When cubic pyrochlore scandium pyrogermanate (ε$_{biax}$ = -1.6% in the (111) plane) is calculated with MACE-MPA-0 (machine-learned potential), the volume is 10.3 Å³/atom. We ran PBE on titanium orthosilicate (F$\bar{4}$3m, no. 216) and found that its calculated band gap is 4.00 eV. We ran LDA+SOC on Ge2N2O (Cmc21) (-1.5% uniaxial strain along [001]) and found that its hole mass (harmonic mean over directions) is 2.025 m_e. We ran SCAN on ZrWC$_{2}$ (Pmm2, no. 25) (-2% [001] uniaxial strain) and found that its density of states within about 0.2 eV of the Fermi level is 0.671 states/eV per atom and its mean Fermi velocity is 3.148 10⁵ m/s. When HfTa$_{3}$Si$_{2}$Ge$_{2}$ (Pm, no. 6) is calculated with optB86b-vdW, the density of states within about 0.2 eV of the Fermi level is 0.572 states/eV per atom. We ran rev-vdW-DF2 on hexagonal molybdenum ditelluride (1 GPa) and found that its change in volume is -2.454 %. We ran RPBE on YAgSeTe (R3m, no. 160) and found that its hole mass (harmonic mean over directions) is 0.244 m_e. We ran PBE on MgZn$_{2}$O$_{3}$ (P3m1, no. 156) (remark: doubtful) and found that its hole mass (harmonic mean over directions) is 0.632 m_e. When Ta$_{2}$MoIn (Fm$\bar{3}$m, no. 225) is calculated with r2SCAN, the volume is 18.0 Å³/atom. When Co$_{2}$SnWO$_{7}$ (Cm, no. 8) is calculated with PBE (remark: doubtful: the gap is so narrow that the bands may be inverted), the mean electron mass is 1.55 m_e. When Hf$_{2}$CN (R$\bar{3}$m, no. 166) is calculated with PBEsol, the density of states within about 0.2 eV of the Fermi level is 0.229 states/eV per atom and the mean Fermi velocity is 8.879 10⁵ m/s. We ran r2SCAN on EuPbS$_{2}$ (R$\bar{3}$m, no. 166) (-4.5% equibiaxial strain in (0001), other strain components zero) and found that its calculated band gap is 0.19 eV. We ran PBE+U on CaScMn$_{2}$O$_{6}$ (Pmn2$_{1}$, no. 31) and found that its energy of formation is -2.73 eV/atom. When HfTaC$_{2}$ (P4/mmm, no. 123) is calculated with PBE (remark: without LO-TO splitting), the top optical phonon is 631 cm-1. When shandite-type Ni$_{3}$Pb$_{2}$Se$_{2}$ (ε$_{biax}$ = -0.75% in the (10$\bar{1}$0) plane) is calculated with PBEsol, the volume is 18.1 Å³/atom. Experiment gives unstrained Ni3Pb2Se2 (R-3m) a volume of 18.59 Å³/atom (diffraction). We ran PBE+D3(BJ) on HfSSe (P2/m, no. 10) (ε$_{biax}$ = +0.75% in the (100) plane) and found that its calculated smallest direct gap is 0.681 eV.